Computed values

According to PBE, lead replacing arsenic (Pb_As) (next to 3 Fe and 1 Zn) in ZnFe3Na4As4 [Pmm2] (12.5% Pb) has a density of states within about 0.4 eV of the Fermi level of 0.597 states/eV per atom, a spin polarisation near the Fermi level of -31.72 %, a net spin moment of the cell of 16.28 μB and a largest spin moment on one atom of 2.673 μB. According to PBE, B2 AlRu [Pm-3m] has a density of states within about 0.4 eV of the Fermi level of 0.754 states/eV per atom, a shear modulus (Hill average) of 106.2 GPa, a Young's modulus (Hill average) of 271.4 GPa, an elastic constant C11 of 314.9 GPa, an elastic constant C12 of 148.5 GPa and an elastic constant C44 of 125.0 GPa. Experiment gives it a shear modulus of 106 GPa (polycrystal, experimental column of Table 8) and a Young's modulus of 267 GPa (B2). At the optB86b-vdW level, a neutral Sn interstitial in NbSn2S4Se2 [P3m1] (36-atom cell) shows a density of states within about 0.4 eV of the Fermi level of 0.367 states/eV per atom. At the PBEsol level, lithium replacing gold (Li_Au) (6-fold site) in Sn2Au7Cs4 [R-3m] (1 in 14) shows a density of states within about 0.4 eV of the Fermi level of 0.260 states/eV per atom. According to PBE, oxygen replacing carbon (O_C) in MoHfC [P3m1] (1 in 9) has a density of states within about 0.4 eV of the Fermi level of 0.526 states/eV per atom. According to PBE, tungsten replacing titanium (W_Ti) in Ni2TiBe [P4/mmm] (25% W) has a density of states within about 0.4 eV of the Fermi level of 0.612 states/eV per atom. At the r2SCAN level, fluorine replacing nitrogen (F_N) in tantalum mononitride (TaN) [P-3m1] (under -1.5% of biaxial strain in the (0001) plane, 1 in 18) shows a density of states within about 0.4 eV of the Fermi level of 0.266 states/eV per atom. At the PBEsol level, nitrogen replacing oxygen (N_O) in VAgOSe [Pmm2] (25% N) shows a density of states within about 0.4 eV of the Fermi level of 0.486 states/eV per atom, a spin polarisation near the Fermi level of 53.41 %, a net spin moment of the cell of 6.781 μB and a largest spin moment on one atom of 1.740 μB. At the r2SCAN level, a neutral Ta vacancy in TaMo3 [R-3m] (32-atom cell) shows a density of states within about 0.4 eV of the Fermi level of 0.610 states/eV per atom. At the PBE level, aluminum replacing silicon (Al_Si) in Si4GeC3 [P-43m] (1 in 16) shows a density of states within about 0.4 eV of the Fermi level of 0.192 states/eV per atom. According to PBE, germanium replacing aluminum (Ge_Al) (next to 9 Al and 3 Ti) in Al10MoTi [R-3] (1 in 40) has a density of states within about 0.4 eV of the Fermi level of 0.385 states/eV per atom. At the LAK level, P substituting for N in CaN2 [I4/mmm] (1 in 16) shows a density of states within about 0.4 eV of the Fermi level of 0.444 states/eV per atom. According to PBE, rhombohedral elemental antimony has a density of states within about 0.4 eV of the Fermi level of 0.211 states/eV per atom. According to PBEsol, Zr6CN5 [P2/m] has a density of states within about 0.4 eV of the Fermi level of 0.280 states/eV per atom. According to LDA, gallium replacing silicon (Ga_Si) in MnCaSi [P4/nmm] (1 in 8) has a density of states within about 0.4 eV of the Fermi level of 0.751 states/eV per atom, a spin polarisation near the Fermi level of -25.00 %, a net spin moment of the cell of 17.2 μB and a largest spin moment on one atom of 2.562 μB. At the PBE level, a neutral C vacancy (next to 2 Ta and 4 Ti) in TiTaC2 [Pmm2] (32-atom cell) (remark: doubtful) shows a density of states within about 0.4 eV of the Fermi level of 0.699 states/eV per atom.